Within r²SCAN, ScAgSe2 in P4_2/m is found to have an E_form of -1.06 eV per atom. TiTaO4 in C2/m was studied in CHGNet 0.3.0 (machine-learned potential), where its polycrystalline shear modulus in the Voigt-Reuss-Hill approximation equals 24.61 GPa, its VRH Young's modulus equals 68.69 GPa, its Voigt-Reuss-Hill Poisson ratio ν_VRH equals 0.396, its polycrystalline P-wave velocity equals 4.812 km s⁻¹, its polycrystalline transverse sound velocity equals 2.001 km s⁻¹ and its Debye temperature from elastic constants equals 285.3 K. Within SevenNet-0 (machine-learned potential), Cr2Nb2CN2 in Imm2 is found to have a cell volume per atom of 11.0 Å³/atom. delafossite YCuO2 in R-3m was studied in GAM, where its cell volume per atom equals 16.0 Å³/atom. CoPd3 in P6_3/mmc was studied in PBEsol+SOC, where its mean density of states in a window of roughly ±0.2 eV centred on EF equals 1.420 states/eV per atom, its highest spin moment of any atom equals 2.102 μ_B and its magnitude of the largest atomic orbital magnetic moment equals 0.127 μ_B. Experimentally, CoPd3 (alloy, Fm-3m) has an ordered moment of 2 μB (for Co, neutron diffuse scattering). Within MS-PBEl, Ir3PuB2 in P6/mmm is found to have an E_form of -0.57 eV per atom. SiO2 in I-42d (at a pressure of 6 GPa) was studied in HSE06+BSE, where its EB of the lowest-lying direct exciton equals 1.363 eV and its index of refraction n at a wavelength of 589 nm accounting for electron-hole attraction equals 1.570. In experiments on SiO2 (quartz, P3121) at ambient pressure, the refractive index is 1.5 (rounded). In experiments on SiO2 (α-quartz, P3121) at ambient pressure, the exciton binding energy is 0.6 eV (single crystal, approximate, absorption edge minus first exciton peak). CeMg2Si2-type Pd2BaAs2 (at a pressure of 3 GPa) was studied in WC, where its computed energy band gap equals 0.00 eV. In experiments on Pd2BaAs2 (P4/mmm) at ambient pressure, the band gap is 0 eV (a metal, no gap). Within PBEsol+DMFT, MoTiS2Te2 in P-6m2 is found to have a long-time d-shell moment in the paramagnet (maximum over sites) of 0.214 μ_B, a max. d-shell μ_inst of 1.753 μ_B and a ratio of the quasiparticle effective mass to the band mass of 1.123. Within HSE06, Sn2SeTe in Cm (under uniaxial strain of +1% in the [100] direction, other dimensions fixed) is found to have a computed min. direct gap of 1.069 eV. Sn2BaTe3 in P-3m1 (P3m1 chemical order, 33% hetero-pairs) was studied in HSE06, where its computed energy band gap equals 0.97 eV. Within vdW-DF3-opt2, CdTeSe2 in C2/m (remark: doubtful) is found to have a mean magnitude of the group velocity on the Fermi surface of 4.118 10⁵ m/s. Within PBEsol, CoAg6 in R-3 is found to have an incompressibility of 127 GPa. MgZn3Hg2Te6 in C2 (+1.6% biaxial strain in the (001) plane, other dimensions held) was studied in revM11, where its computed energy band gap equals 5.39 eV. Within HSEsol, ZnPtCoTi in F-43m (lattice parameters set to TiCoNiZn values) is found to have an incompressibility of 349 GPa. Within r²SCAN, ZrSnSSe3 in P2_1/m (remark: doubtful: it includes the strain energy of another functional's geometry) is found to have an E_form of -1.00 eV per atom. CTe2 in Cmce (at a pressure of 6 GPa) was studied in rVV10, where its cell volume per atom equals 24.0 Å³/atom. Within MACE-MPA-0 (machine-learned potential), InAu2Gd2 in P4/mbm is found to have an elastic tensor component C44 of 41.02 GPa, a Voigt-Reuss-Hill Poisson ratio ν_VRH of 0.325, a polycrystalline P-wave velocity of 3.293 km s⁻¹, a polycrystalline transverse sound velocity of 1.676 km s⁻¹ and a Debye temperature from elastic constants of 192.3 K. Within SCAN, TaZrSc2N4 in P2/m (remark: doubtful: it includes the strain energy of another functional's geometry) is found to have an E_form of -1.92 eV per atom. FeCuO2 in C2/m (+1.2% equibiaxial strain in (001)) was studied in PBEsol, where its mean density of states in a window of roughly ±0.4 eV centred on EF equals 0.641 states/eV per atom, its highest spin moment of any atom equals 3.558 μ_B, its strain energy per atom equals 0.880 meV per atom and its half-trace of the in-plane stress tensor (compression negative) equals 1.674 GPa. Measurements on unstrained FeCuO2 (C2/m) find an ordered moment of 4.17 μB (for Fe, 4 K, neutron powder diffraction). PbSi8C in R3m was studied in vdW-DF3-opt2, where its E_form equals 0.37 eV per atom. Ba4AsTe3 in Pm-3m was studied in WC, where its mean density of states in a window of roughly ±0.2 eV centred on EF equals 0.592 states/eV per atom, its polycrystalline shear modulus in the Voigt-Reuss-Hill approximation equals 16.05 GPa, its VRH Young's modulus equals 41.41 GPa, its elastic tensor component C11 equals 78.37 GPa, its elastic tensor component C12 equals 10.23 GPa and its elastic tensor component C44 equals 9.17 GPa. Within r2SCAN+D3(BJ), C18H8N4O2 in C2/m is found to have an E_form of -0.07 eV per atom. ZrTaSnTe6 in Cm was studied in HSE06, where its mean density of states in a window of roughly ±0.2 eV centred on EF equals 0.199 states/eV per atom.